Computed values

formula, symmetry, system, functional, remark, formation energy [eV atom⁻¹], experiment
ZrVC2, P4/mmm, -, PBEsol, -, -0.51, -
InSbSe3, -, 2D sheet, PET-MAD-S 1.6 (machine-learned potential), -, -0.44, -
Zr2CSi, R-3m, -, PBEsol, -, -0.79, -
Sn2SrPbO6, Pmm2, -, r2SCAN, -, -2.01, -
TeBr2, P4_2/mnm, -, r2SCAN+D3(BJ), -, -0.32, -
VBiSe4, Cm, -, PET-OMat-S (machine-learned potential), -, -0.29, -
WHf2C3, I4/mmm, -, r2SCAN, -, -0.69, -
ZnHgMg2S4, Cm, -, PBEsol, -, -0.94, -
IrCoAl2, Fm-3m, -, PBEsol, -, -0.76, -
AlGa3N2P2, Cm, -, PET-MAD-S 1.6 (machine-learned potential), -, -0.41, -
TiNb2HfC4, R3m, -, PBEsol, -, -0.81, -
TiIrSi2, Pmc21, -, PBEsol, -, -0.59, -
CoPt, P63/mmc, -, PBEsol, -, -0.01, CoPt (P4/mmm): formation enthalpy -0.13 eV/atom (thermochemical compilation)
NiPbC, F-43m, -, MACE-MPA-0 (machine-learned potential), -, 1.49, -
WTiO5, Pmc2_1, -, r2SCAN, doubtful: it includes the strain energy of another functional's geometry, -2.60, -
ZnMgSSe, P3m1, -, LDA, -, -1.01, -
Hf2CS2, I4/mmm, -, r2SCAN, doubtful: it includes the strain energy of another functional's geometry, -1.03, -
Hf2SrBaO6, Fm-3m, -, PBE, -, -3.46, -
InSbS3, C2/m, -, r2SCAN+D3(BJ), -, -0.54, -
NbSiC2, R3m, -, PBE, doubtful: it includes the strain energy of another functional's geometry, 0.10, -
HfSTe, R3m, -, r2SCAN, -, -1.22, -
Al2Ru, I4/mmm, -, TPSS, doubtful: it includes the strain energy of another functional's geometry, -0.68, -
SnCd2O4, Fd-3m, -, PBE, -, -1.21, -
ZrHf2CN2, P3m1, -, PBEsol, doubtful: it includes the strain energy of another functional's geometry, -1.82, -
In2GaAlSe6, P-6m2, -, LDA, -, -0.46, -
BiPd2La2, P4/mbm, -, PBE, doubtful: it includes the strain energy of another functional's geometry, -0.88, -
MoCo6Ba4O16, Fmm2, -, PBE+U, -, -2.06, -
MnS2, Pnnm, -, rev-vdW-DF2, not the ground state, -0.75, "MnS2 (hauerite, Pa-3): formation enthalpy -223.8 kJ/mol (298 K)"
Al2PAs, Pm, -, PBE, -, -0.55, -
In2AgGe2, I4_1/amd, -, PET-OMAD-S (machine-learned potential), -, 0.16, -
spinel Sc2MgS4, -, -, WC, -, -1.93, -
MoW, P4/mmm, -, r2SCAN, doubtful: it includes the strain energy of another functional's geometry, 0.01, -